Q: What does DFT (LDA) give for thenardite (Na2SO4) (Fddd)?
A: The average volume per atom is 11.8 Å³ per atom.
As measured, Na2SO4 (Fddd) has a volume of 12.67 Å³/atom (diffraction).

Task: estimate the DFT-r2SCAN result for Sn3Si (P-4m2).
Answer: average volume per atom 31.1 Å³ per atom

Q: What does PBE+D3(BJ) give for MoSSe (P-6m2)?
A: The average volume per atom is 18.4 Å³ per atom.

Q: What does rev-vdW-DF2 give for SiH (P-3m1) (-1% biaxial strain parallel to (0001))?
A: The average volume per atom is 16.0 Å³ per atom.
As measured, unstrained SiH (P-3m1) has a volume of 17.15 Å³/atom (diffraction).

Q: What does EAM (force field) give for PtAg (P-6m2) (+1.5% [0001] uniaxial strain)?
A: The average volume per atom is 15.6 Å³ per atom.

Q: What does PET-OMat-S (machine-learned potential) give for SiSn (Cm)?
A: The average volume per atom is 27.7 Å³ per atom.

Task: estimate the DFT-PBE result for YIn3O6 (R3).
Answer: average volume per atom 13.6 Å³ per atom

Q: What does DFT-r2SCAN give for TiNbO4 (Pca21) (remark: doubtful)?
A: The average volume per atom is 11.7 Å³ per atom.